Simulation summary

Zn2Sn2AsSb3 (space group C2), Bi substituting for Sb (site 1 of 2), 1 in 12 | HSE | theoretical maximum gap around the Fermi energy 0.327 eV | theoretical energy gap between occupied and unoccupied states 0.327 eV
Sc2Al3SiGe (space group Cm, No. 8) | GGA-PBEsol | E_f -0.55 eV per atom
MnNi4Si6 (space group I-42m) | r²SCAN | near-Fermi-level density of states (DOS, window half-width ≈ 0.4 eV) 0.332 states/eV per atom | spin polarization near the Fermi level -9.38 % | max. atomic spin moment ms 3.960 Bohr magnetons
MgO2 (space group Pa-3) | HSE | theoretical maximum gap around the Fermi energy 6.352 eV | theoretical energy gap between occupied and unoccupied states 6.352 eV [observed: MgO2 (Pa-3): optical gap 4.41 eV (nanostructure, UV-Vis absorption)]
Hf2ZrNi3Ga3 (space group Amm2, No. 38) | r²SCAN | average bond length from Zr to its 11 closest atoms 2.829 Å
Ni3AsS (space group Pmc21) | GGA-PBEsol | ΘD (elastic) 261.2 K
CoPt3 (space group I4/mmm, No. 139) | MEAM (force field) | V/N 14.3 Å³/atom [observed: CoPt3 (Pm-3m): volume 14.06 Å³/atom (diffraction)]
TiPd7 (space group I4/mmm, No. 139) | r²SCAN | a 3.900 Å | c-axis length 15.63 Å | D_calc 11.08 g/cm³ | nearest-neighbor distance averaged over all atoms 2.724 Å | average bond length from Ti to its 12 closest atoms 2.728 Å